Simulation summary

At the DFT (PBEsol) level, a sheet of antimony (Sb) shows an ω_max(Γ) of the simulation cell of 172.7 cm^-1.
At the DFT (PBEsol) level, CoRu in Cm (-4.5% [001] uniaxial strain) shows a net spin moment of 0.14 μB per atom.
According to DFT (PBEsol), Bi6YNa in P4/mmm (pressure: 6 GPa) has a computed E_g of 0.00 eV.
According to DFT (PBEsol), ordered Ta1.5Nb0.5O5 in Pmm2 ((100) in-plane biaxial strain of -1%) has an average electron effective mass of 0.56 m_e.
According to DFT-LDA, antimony trifluoride (SbF3) in Fm-3m has a lowest zone-centre optic mode frequency (negative when imaginary) of -202.4 cm^-1.
At the GLLB-SC level, 6H-silicon carbide in P63mc shows a harmonic average of the effective mass of holes over crystal directions of 0.618 m_e. As measured, it has a hole mass of 1 m_e (6H, p-type, Hall measurements).
According to GFN1-xTB (tight binding), Si5GeN8 in Pm has an average electron effective mass of 0.70 m_e.
At the PET-MAD-S 1.6 (machine-learned potential) level, CuScS2 in P3m1 (pressure: 1.5 GPa) shows an atomic volume of 17.9 Å³/atom. Measurements on CuScS2 (P3m1) at ambient pressure find a volume of 18.40 Å³/atom (diffraction).
At the PBE0@PBE level, α-quartz GeO2 in P3221 (+1.5% biaxial strain in the (11-20) plane) shows a computed lowest direct bandgap of 5.839 eV. Measurements on unstrained GeO2 (hexagonal, quartz type, P3121) find a band gap of 6.6 eV.
According to WC, AgCu2 in P-3m1 (remark: doubtful: it includes the strain energy of another functional's geometry) has a ΔH_f of 0.11 eV atom⁻¹.
At the DFT (PBEsol) level, potassium tetrafluoroargentate(II) (K2AgF4) in I4/mmm ((110) in-plane biaxial strain of -0.75%) shows an atomic volume of 17.4 Å³/atom. As measured, unstrained K2AgF4 (Cmce) has a volume of 17.95 Å³/atom (200 K, diffraction).
According to DFT (PBEsol), Sc2Ba3O6 in I4/mmm has a harmonic average of the effective mass of holes over crystal directions of 1.341 m_e.
According to PET-OMAD-S (machine-learned potential), GeSc2SeTe3 in Imm2 has an atomic volume of 26.9 Å³/atom.
According to DFT (PBEsol), ordered Ti0.5Zr0.5N in P-6m2 has a DOS within ~0.2 eV of E_F of 0.657 states/eV per atom, an average v_F of 2.750 10⁵ m/s, a near-E_F spin polarization of 18.02 % and a max. atomic spin moment m_s of 0.247 Bohr magnetons.
At the PET-OMat-S (machine-learned potential) level, ZnTh2 in I4/mcm shows a C44 of 25.52 GPa, a VRH Poisson's ratio of 0.332, a polycrystalline longitudinal sound velocity of 3.059 km s⁻¹, a v_t (polycrystal) of 1.533 km s⁻¹ and an elastic-constant Debye temperature T_D of 170.3 K.
According to DFT (PBEsol), a sheet of WTaTe4 has a DOS within ~0.2 eV of E_F of 0.668 states/eV per atom.